{"formula": "Zr4PtSi", "sg": "P4/mcc", "case": "(101) surface, slab thickness = 8.3 Å", "xc": "WC", "E_vac − EF [eV]": 3.2}
{"formula": "LiInI4O12", "case": "sheet", "xc": "HISS", "ionization potential [eV]": 8.4}
{"formula": "La2Ru2Al", "sg": "Immm", "case": "(100) surface, 6.0 Å film", "xc": "rev-vdW-DF2", "E_vac − EF [eV]": 3.2}
{"formula": "Mo2VSe5Te", "case": "Al substituting for Mo (next to 4 Se and 2 Te) in a sheet, 1 in 6", "xc": "GGA-PBEsol", "remark": "doubtful", "E_vac − EF [eV]": 5.2}
{"formula": "L12 Fe3Ga", "case": "Mn_Fe, 1 out of 24", "xc": "PBEsol+DMFT", "largest long-lived d-shell local moment in the paramagnetic state [μB]": 2.584, "maximum short-time (τ = 0) d-shell moment [μB]": 3.014}
{"formula": "Sc6MnZnN2", "sg": "R32", "xc": "MACE-MPA-0 (machine-learned potential)", "elastic Debye temperature θD [K]": 425.1}
{"formula": "Rb2TeBr4I2", "sg": "I4/m", "case": "Cl_Br, 1 out of 20", "xc": "HSE", "remark": "doubtful", "c [Å]": 11.59}
{"formula": "Ga4Al2AsSb5", "sg": "C2", "case": "(100) surface, slab thickness = 6.4 Å", "xc": "HSE", "average nearest-neighbor distance [Å]": 2.582, "height difference between the highest and lowest nuclei in the film [Å]": 4.803, "minimum nearest-neighbour distance [Å]": 2.473}
{"formula": "Rb5ClI4", "sg": "Immm", "case": "(100) surface, 10.0 Å film", "xc": "PET-OMat-S (machine-learned potential)", "surface energy per unit area [J/m2]": 0.1}
{"formula": "La2NiN2", "sg": "I4/mmm", "case": "neutral N vacancy, 25-atom cell", "xc": "HSE", "density of electronic states g(E) within roughly 0.4 eV on either side of the Fermi level [states/eV per atom]": 0.169}
{"formula": "Nb6Mo5Cu", "sg": "Immm", "xc": "PET-OMat-S (machine-learned potential)", "lowest optical phonon frequency at Γ (imaginary shown as negative) [cm⁻¹]": 116.6}
{"formula": "CaSn2S5", "sg": "Pmmn", "case": "neutral S vacancy (4-fold site), 32-atom cell, from the pure elements", "xc": "HSE06+D3(BJ)", "remark": "doubtful: it includes the strain energy of another functional's geometry", "formation energy [eV]": 2.3}
{"formula": "YCo2Ge2", "sg": "I4/mmm", "case": "(100) surface, 5.8 Å film", "xc": "r2SCAN+rVV10", "surface energy per unit area [J/m2]": 2.2}
{"formula": "CoNiCuAl2", "sg": "P3m1", "case": "(11-20) surface, slab thickness = 5.9 Å", "xc": "vdW-DF2", "E_vac − EF [eV]": 4.5}
{"formula": "ordered Fe3Ge0.5Si0.5", "sg": "P4/mmm", "xc": "OFR2", "density of electronic states g(E) within roughly 0.4 eV on either side of the Fermi level [states/eV per atom]": 0.721, "spin polarization ratio near the Fermi energy [%]": -41.90, "highest spin magnetic moment among all atomic sites [μB]": 2.193}
{"formula": "Pd4Au2Ag", "sg": "P1", "xc": "HSE12s", "density of electronic states g(E) within roughly 0.4 eV on either side of the Fermi level [states/eV per atom]": 0.615}
{"formula": "ordered AuRhGeSe2.5S1.5", "sg": "Cm", "xc": "HSE12s", "calculated electronic band gap [eV]": 0.9}
{"formula": "yttrium aluminum monoclinic (Y4Al2O9)", "sg": "P21/c", "case": "neutral V_Al (site 2 of 2), 60-atom supercell, elemental reference states", "xc": "SevenNet-0 (machine-learned potential)", "formation energy [eV]": 11.4}
{"formula": "HfZrPtTe6", "sg": "P3m1", "case": "neutral V_Te (site 3 of 6), 36 atoms/cell", "xc": "rVV10", "remark": "doubtful: the average over energy may be far from the value at the Fermi level itself, and can even change the other way", "density of electronic states g(E) within roughly 0.4 eV on either side of the Fermi level [states/eV per atom]": 0.416}
{"formula": "La6RhSn2", "sg": "P-62m", "case": "(10-10) surface, 22.0 Å film", "xc": "r²SCAN", "average nearest-neighbor distance [Å]": 3.147, "height difference between the highest and lowest nuclei in the film [Å]": 21.02, "minimum nearest-neighbour distance [Å]": 2.855}
{"formula": "CoRh3Pt2Al8", "sg": "Cm", "xc": "GGA-PBEsol", "E_form [eV per atom]": -0.9}
{"formula": "silver gallium diselenide (AgGaSe2)", "sg": "P-4m2", "experiment": "AgGaSe2 (I-42d): volume 24.42 Å³/atom (diffraction)", "xc": "LDA", "volume [Å3/atom]": 24}
{"formula": "Pb2Ti3O8", "sg": "P-1", "case": "Sb_Pb, 1 out of 4", "xc": "M06-SX", "remark": "doubtful", "calculated maximum bandgap in the neighbourhood of the Fermi energy [eV]": 1.936}
{"formula": "Ti5GeSi2", "sg": "Ama2", "case": "neutral V_Ge, 32-atom supercell, elemental reference states", "xc": "r²SCAN", "formation energy [eV]": 4.0}
{"formula": "Mo2WPt6Cu2Ni", "sg": "Amm2", "xc": "r2SCAN+rVV10", "volume [Å3/atom]": 14}
{"formula": "La5PSe4", "sg": "I4/mmm", "case": "neutral Se_i, 30 atoms/cell", "xc": "r²SCAN", "maximum host-atom displacement [Å]": 2.713}
{"formula": "Ru5Rh", "sg": "C2/m", "case": "(100) surface, 4.7 Å film", "xc": "HSE", "density of electronic states g(E) within roughly 0.2 eV on either side of the Fermi level [states/eV per atom]": 0.749}
{"formula": "Rb3As2", "sg": "C2/c", "case": "(110) surface, slab thickness = 12.6 Å", "xc": "N12", "remark": "doubtful: it includes the strain energy of another functional's geometry", "surface energy per unit area [J/m2]": 0.2}
{"formula": "Ca3Pt2In3", "sg": "P-62m", "case": "(10-10) surface, slab thickness = 12.7 Å", "xc": "r²SCAN", "remark": "doubtful", "density of electronic states g(E) within roughly 0.2 eV on either side of the Fermi level [states/eV per atom]": 0.508}
{"formula": "AgCuAl6", "sg": "Fm-3m", "case": "Mn_Cu, 1 out of 4", "xc": "r²SCAN", "density of electronic states g(E) within roughly 0.4 eV on either side of the Fermi level [states/eV per atom]": 0.370, "total spin moment per cell [μB]": 3.298, "highest spin magnetic moment among all atomic sites [μB]": 3.534}
{"formula": "TiPSe", "sg": "Immm", "case": "(100) surface, slab thickness = 10.0 Å", "xc": "LDA", "E_vac − EF [eV]": 5.1}
{"formula": "In2Au2Sn", "sg": "P-3m1", "xc": "GGA-PBEsol", "density of electronic states g(E) within roughly 0.4 eV on either side of the Fermi level [states/eV per atom]": 0.416}